{"formula": "YGaCO", "sg": "R-3m", "case": "-4.5% uniaxial strain along [1-100], other dimensions held", "xc": "DD-r2SCANH", "calculated band-gap energy [eV]": 1.48}
{"formula": "SnHfO3", "sg": "R3m", "case": "started as R3m", "xc": "PBEsol", "enthalpy of formation [eV atom⁻¹]": -2.56}
{"formula": "SrPtSi2", "sg": "R-3m", "xc": "BEEF-vdW", "electronic DOS in a window of about ±0.2 eV centered on the Fermi energy [states/eV per atom]": 0.301, "average electron speed at the Fermi level [10⁵ m/s]": 6.830}
{"formula": "magnesium niobate", "sg": "P21/c", "xc": "PBEsol", "enthalpy of formation [eV atom⁻¹]": -2.72, "lab value": "MgNb2O6 (Pbcn): formation enthalpy = -2576 kJ/mol (powder, DSC heat of reaction of MgO with Nb2O5)"}
{"formula": "Bi2Pd", "sg": "Fm-3m", "xc": "PET-OMAD-S (machine-learned potential)", "remark": "without LO-TO splitting", "highest phonon wavenumber at q = 0 (without LO–TO splitting) [cm^-1]": 109}
{"formula": "rock-salt magnesium selenide", "sg": "Fm-3m", "case": "+5.4% shear strain between [110] and [001]", "xc": "HSE03", "calculated band-gap energy [eV]": 2.13, "lab value": "unstrained MgSe (zincblende, F-43m): band gap = 4.0 eV"}
{"formula": "Ca2NiPtGa", "sg": "Imm2", "case": "at 3 GPa", "xc": "MACE-MPA-0 (machine-learned potential)", "min. optical phonon freq. at Γ (imag. as negative) [cm^-1]": 92.20}
{"formula": "Mg2Cu3Sb", "sg": "P-3m1", "xc": "PET-MAD-S 1.6 (machine-learned potential)", "enthalpy of formation [eV atom⁻¹]": -0.02}